Computed values

formula  symmetry  case  functional  theoretical Eg^dir [eV]  expt.
Bi5SbSe2Te7  P3m1  -  HSE06@PBE  0.343  -
t-HfO₂  -  -1.6% biaxial strain in the (001) plane  GW (G₀W₀@PBE)  6.437  unstrained HfO2 (phase not stated): smallest direct gap 5.9 eV
ordered Hf₀.₅Zr₀.₅O₂  C2/m, monoclinic  on the lattice of HfTiO4  DFT-r2SCAN  5.630  -
Ba₂ScTaO₆  Pmm2, orthorhombic  -  RPBE  1.384  Ba2ScTaO6 (Fm-3m): band gap 4.66 eV (powder, diffuse reflectance)